Calculated properties

According to DFT-HSE06, CuAu-ordered Ga0.5Al0.5N has a computed direct band gap of 4.136 eV.
At the HSE06@PBE level, monoclinic Ag2CO3 (+1.2% shear strain between [100] and [010]) shows a computed direct band gap of 2.585 eV.
According to GW (G0W0@PBEsol), 4H-SiC (P63mc) (+4.5% biaxial strain in the (0001) plane, other dimensions held) has a computed direct band gap of 3.975 eV. As measured, unstrained SiC (3C, F-43m) has a smallest direct gap of 6.0 eV (298 K).
According to GW (G0W0@PBE), MgZn2O3 (P3m1, No. 156) (at 8 GPa) has a computed direct band gap of 2.890 eV. When MgZn2O3 (alloy, P63mc) is measured, the band gap is 3.99 eV (film, optical transmission).
According to mBJ, Y2GeO5 (C2/c, No. 15) (+2.4% biaxial strain in the (100) plane, other dimensions held) has a computed direct band gap of 6.383 eV.
At the DFT-r2SCAN level, Rb2InScF6 (Fm-3m, No. 225) shows a computed direct band gap of 3.969 eV.
According to vdW-DF-C09, Ca2BiTaO6 (Pmm2, No. 25) has a computed direct band gap of 1.931 eV.
According to HSE06@PBE, ordered ZnS0.5Se0.5 (P3m1, No. 156) (+1% biaxial strain in the (0001) plane) has a computed direct band gap of 2.541 eV.
At the PBE0 level, HfZrSn2O8 (Cmm2, No. 35) shows a computed direct band gap of 4.854 eV.
At the HSE06@PBE level, orthorhombic BaH2 (+1.2% uniaxial strain along [100]) shows a computed direct band gap of 4.402 eV.
According to DFT (LDA), SiGe (P-3m1) (remark: doubtful: the gap is so narrow that the bands may be crossed or inverted) has a computed direct band gap of 0.174 eV.
At the DFT-r2SCAN level, C2Si (P3m1) shows a computed direct band gap of 3.192 eV.